Calculated properties

Formula  Symmetry  Case  Method  Result  experiment
beta′-AgZn  -  -  WC  DOS near EF (about ±0.2 eV) 0.242 states/eV per atom; average band velocity magnitude at EF 14.12 10⁵ m/s  -
body-centered cubic Ta  -  -  GGA-PBE  DOS near EF (about ±0.2 eV) 1.341 states/eV per atom; average band velocity magnitude at EF 5.911 10⁵ m/s  -
orthorhombic PbSi2C2Sn  Imm2  -  GGA-PBE  DOS near EF (about ±0.2 eV) 0.270 states/eV per atom  -
Hf4CN3  Pm-3m  -  GGA-PBEsol  DOS near EF (about ±0.2 eV) 0.254 states/eV per atom; modulus of rigidity (Hill average) 186.8 GPa; aggregate Young's modulus Y (VRH) 459.7 GPa; elastic constant C11 629.1 GPa; elastic constant C12 112.4 GPa; elastic constant C44 150.0 GPa  -
rock-salt TiN  Fm-3m  +3.6% shear strain between [110] and [001]  revTPSS  DOS near EF (about ±0.2 eV) 0.411 states/eV per atom; average band velocity magnitude at EF 7.167 10⁵ m/s; E(ε) − E(0) 5.901 meV atom⁻¹; shear stress σs 5.530 GPa  -
tetragonal FeS  P4/nmm  -0.8% biaxial strain in the (001) plane  r2SCAN+rVV10  DOS near EF (about ±0.2 eV) 0.506 states/eV per atom; average band velocity magnitude at EF 3.285 10⁵ m/s  -
Ir  -  -  GGA-PBE  DOS near EF (about ±0.2 eV) 0.950 states/eV per atom; average band velocity magnitude at EF 7.653 10⁵ m/s; modulus of rigidity (Hill average) 221.2 GPa; aggregate Young's modulus Y (VRH) 547.9 GPa; elastic constant C11 585.5 GPa; elastic constant C12 230.7 GPa  shear modulus = 210 GPa (fcc, 298 K, annealed), Young's modulus = 528 GPa (fcc, 293 K), C11 = 600 GPa (single crystal, 294 K), C12 = 242 GPa (single crystal, 300 K)
tetragonal La2MnAlO6  P4/mmm  at 8 GPa  GGA-PBE  DOS near EF (about ±0.2 eV) 0.193 states/eV per atom; spin polarization P close to the Fermi level -42.02 %; maximum local spin moment 3.147 μ_B  -
LaCoO2Se  Pmm2  on the lattice of LaCoO2S  r²SCAN  DOS near EF (about ±0.2 eV) 0.461 states/eV per atom  -
tetragonal TiWRh2  P4/mmm  +1.6% biaxial strain in the (001) plane  LDA  DOS near EF (about ±0.2 eV) 0.915 states/eV per atom; average band velocity magnitude at EF 3.604 10⁵ m/s  -
MoSi2-type Au2Al  -  -  GGA-PBEsol  DOS near EF (about ±0.2 eV) 0.235 states/eV per atom; average band velocity magnitude at EF 11.59 10⁵ m/s  -
FeB4  Pnnm  at 2.5 GPa  r²SCAN  DOS near EF (about ±0.2 eV) 0.304 states/eV per atom  -